DFT results

Calculations on cubic perovskite SrFeO$_3$ in Pm-3m with PBEsol yield a total magnetic moment per atom of 0.67 Bohr magnetons per atom. In the lab, SrFeO3 (Pm-3m) shows a saturation moment per atom of 0.7 μB (in a saturating field, 4 K, pulsed-field magnetization along [111]).
With HSE06, we obtain for Eu3HgSTe3 in R3m (+3% biaxial strain in the (11-20) plane, other dimensions held) a total magnetic moment per atom of 2.62 Bohr magnetons per atom.